Computed values

Task: estimate the PBE result for cesium gadolinium oxide (Cs$_{5}$GdO$_{4}$) [R3].
Answer: largest atomic magnetic moment 6.73 μ_B, net magnetization 0.27 T and magnetic energy difference ΔE = E$_{other}$ − E$_{FM}$ (lowest-energy other order) 0.0 meV per magnetic atom

Q: What does r2SCAN+rVV10 give for Gd$_{4}$NaAs$_{3}$S$_{2}$ [R-3m] (remark: the magnetic order is undecided)?
A: The largest atomic magnetic moment is 7.02 μ_B, the net magnetization is 1.33 T, the unsigned degree of spin polarisation at E$_{F}$ is 100 % and the magnetic energy difference ΔE = E$_{other}$ − E$_{FM}$ (lowest-energy other order) is 0.0 meV per magnetic atom.

Task: estimate the r2SCAN result for CsMn2F5 [Pmmm].
Answer: largest atomic magnetic moment 4.16 μ_B, net magnetization 0.00 T and magnetic energy difference ΔE = E$_{other}$ − E$_{FM}$ (lowest-energy other order) -38 meV per magnetic atom

Q: What does PBE give for K2MnH6 [Fm-3m]?
A: The largest atomic magnetic moment is 2.31 μ_B, the net magnetization is 0.00 T and the magnetic energy difference ΔE = E$_{other}$ − E$_{FM}$ (lowest-energy other order) is -1 meV per magnetic atom.

Q: What does r2SCAN give for FeBaAsH [P4/nmm]?
A: The largest atomic magnetic moment is 2.98 μ_B, the net magnetization is 0.00 T and the magnetic energy difference ΔE = E$_{other}$ − E$_{FM}$ (lowest-energy other order) is -347.3 meV per magnetic atom.

Task: estimate the r2SCAN result for Y2Co2H9 [C2/m].
Answer: largest atomic magnetic moment 0.93 μ_B, net magnetization 0.00 T, unsigned degree of spin polarisation at E$_{F}$ 0.0 % and magnetic energy difference ΔE = E$_{other}$ − E$_{FM}$ (lowest-energy other order) -52 meV per magnetic atom

Q: What does r2SCAN+U give for sodium iron oxide (Na$_{3}$FeO$_{4}$) [C2/m] (remark: the magnetic order is undecided)?
A: The largest atomic magnetic moment is 2.84 μ_B, the net magnetization is 0.45 T, the unsigned degree of spin polarisation at E$_{F}$ is 40 % and the magnetic energy difference ΔE = E$_{other}$ − E$_{FM}$ (lowest-energy other order) is -0.3 meV per magnetic atom.

Q: What does r2SCAN give for zinc chromium sulfide (ZnCr$_{5}$S$_{8}$) [I-4m2]?
A: The largest atomic magnetic moment is 3.22 μ_B, the net magnetization is 0.74 T and the magnetic energy difference ΔE = E$_{other}$ − E$_{FM}$ (lowest-energy other order) is 7 meV per magnetic atom.

Q: What does r2SCAN give for Hf3WCo2 [P4/mmm]?
A: The largest atomic magnetic moment is 1.36 μ_B, the net magnetization is 0.18 T, the unsigned degree of spin polarisation at E$_{F}$ is 18 % and the magnetic energy difference ΔE = E$_{other}$ − E$_{FM}$ (lowest-energy other order) is 6 meV per magnetic atom.

Q: What does r2SCAN give for Ca2CoRuO6 [P21/c]?
A: The largest atomic magnetic moment is 1.49 μ_B, the net magnetization is 0.33 T and the magnetic energy difference ΔE = E$_{other}$ − E$_{FM}$ (lowest-energy other order) is 27 meV per magnetic atom.

Q: What does r2SCAN give for Li2CuMn3O8 [Cm] (remark: the magnetic order is undecided)?
A: The largest atomic magnetic moment is 2.49 μ_B, the net magnetization is 0.69 T, the unsigned degree of spin polarisation at E$_{F}$ is 100 % and the magnetic energy difference ΔE = E$_{other}$ − E$_{FM}$ (lowest-energy other order) is 1 meV per magnetic atom.

Q: What does r2SCAN+U+rVV10 give for lithium chromium oxide (Li$_{13}$Cr$_{5}$O$_{18}$) [Fddd] (remark: the magnetic order is undecided)?
A: The largest atomic magnetic moment is 1.70 μ_B, the net magnetization is 0.20 T and the magnetic energy difference ΔE = E$_{other}$ − E$_{FM}$ (lowest-energy other order) is -1 meV per magnetic atom.

Task: estimate the r2SCAN+U result for magnesium nickel fluoride (MgNiF$_{5}$) [P-1].
Answer: largest atomic magnetic moment 2.20 μ_B, net magnetization 0.00 T and magnetic energy difference ΔE = E$_{other}$ − E$_{FM}$ (lowest-energy other order) -3 meV per magnetic atom

Q: What does r2SCAN give for L21 MnRu$_{2}$Ge?
A: The largest atomic magnetic moment is 3.37 μ_B, the net magnetization is 0.00 T, the unsigned degree of spin polarisation at E$_{F}$ is 0.0 % and the magnetic energy difference ΔE = E$_{other}$ − E$_{FM}$ (lowest-energy other order) is -77 meV per magnetic atom.
Experiment gives MnRu2Ge (Fm-3m) an ordered moment of 3.8 μB (for Mn, neutron diffraction).

Q: What does r2SCAN give for Na3Ni2O5 [C2/m]?
A: The largest atomic magnetic moment is 0.94 μ_B, the net magnetization is 0.15 T, the unsigned degree of spin polarisation at E$_{F}$ is 32 % and the magnetic energy difference ΔE = E$_{other}$ − E$_{FM}$ (lowest-energy other order) is 7 meV per magnetic atom.

Task: estimate the PBE result for GdPtSi [P63/mmc].
Answer: largest atomic magnetic moment 6.96 μ_B, net magnetization 0.00 T, unsigned degree of spin polarisation at E$_{F}$ 0.0 % and magnetic energy difference ΔE = E$_{other}$ − E$_{FM}$ (lowest-energy other order) -5 meV per magnetic atom

Task: estimate the r2SCAN result for Sn$_{2}$Ga$_{2}$In$_{2}$Mn$_{6}$Li [Amm2].
Answer: largest atomic magnetic moment 3.55 μ_B, net magnetization 0.00 T, unsigned degree of spin polarisation at E$_{F}$ 0.0 % and magnetic energy difference ΔE = E$_{other}$ − E$_{FM}$ (lowest-energy other order) -63 meV per magnetic atom

Task: estimate the HSE06+D3 result for BiCmBr$_{6}$ [R3].
Answer: largest atomic magnetic moment 6.77 μ_B, net magnetization 0.30 T and magnetic energy difference ΔE = E$_{other}$ − E$_{FM}$ (lowest-energy other order) 0.0 meV per magnetic atom

Task: estimate the r2SCAN+rVV10 result for RuIrBr6 [P-31m].
Answer: largest atomic magnetic moment 0.62 μ_B, net magnetization 0.00 T and magnetic energy difference ΔE = E$_{other}$ − E$_{FM}$ (lowest-energy other order) -49.2 meV per magnetic atom

Q: What does r2SCAN+U give for manganese vanadium oxide (Mn$_{7}$VO$_{12}$) [C2/c] (remark: the magnetic order is undecided)?
A: The largest atomic magnetic moment is 3.48 μ_B, the net magnetization is 1.65 T and the magnetic energy difference ΔE = E$_{other}$ − E$_{FM}$ (lowest-energy other order) is 0.5 meV per magnetic atom.

Q: What does r2SCAN give for barium calcium ruthenium oxide (Ba$_{3}$CaRu$_{2}$O$_{9}$) [P-3m1]?
A: The largest atomic magnetic moment is 1.41 μ_B, the net magnetization is 0.00 T and the magnetic energy difference ΔE = E$_{other}$ − E$_{FM}$ (lowest-energy other order) is -135 meV per magnetic atom.

Q: What does r2SCAN+U give for magnesium nickel oxide (MgNi$_{3}$O$_{4}$) [Pm-3m]?
A: The largest atomic magnetic moment is 1.65 μ_B, the net magnetization is 0.00 T and the magnetic energy difference ΔE = E$_{other}$ − E$_{FM}$ (lowest-energy other order) is -119 meV per magnetic atom.

Task: estimate the r2SCAN result for barium chromium osmium oxide (Ba$_{2}$CrOsO$_{6}$) [Fm-3m].
Answer: largest atomic magnetic moment 2.28 μ_B, net magnetization 0.00 T and magnetic energy difference ΔE = E$_{other}$ − E$_{FM}$ (lowest-energy other order) -282 meV per magnetic atom

Task: estimate the r2SCAN result for strontium iron ruthenium oxide (Sr$_{3}$Fe$_{2}$RuO$_{9}$) [P4/mmm].
Answer: largest atomic magnetic moment 3.30 μ_B, net magnetization 0.72 T, unsigned degree of spin polarisation at E$_{F}$ 22 % and magnetic energy difference ΔE = E$_{other}$ − E$_{FM}$ (lowest-energy other order) 11 meV per magnetic atom